First-principles data

Experiment gives CaF2 (fluorite, Fm-3m) a band gap of 12.0 eV. LDA gives orthorhombic calcium difluoride a calculated electronic band gap of 7.1 eV. Experimentally, SnRh2 (Pnma) has a volume of 15.94 Å³/atom (diffraction). PET-OMat-S (machine-learned potential) predicts that SnRh2 (No. 62) has an atomic volume of 16 Å3/atom. LDA predicts that V3Hf2N5 (No. 166) (+1.6% (0001) biaxial strain) has a near-Fermi-level density of states (DOS, window half-width ≈ 0.2 eV) of 0.724 states/eV per atom. PBE predicts that a 2D sheet of titanium(IV) selenide (TiSe2) (strained -2% along both in-plane axes) has a min. optical phonon freq. at Γ (imag. as negative) of 131.8 cm-1.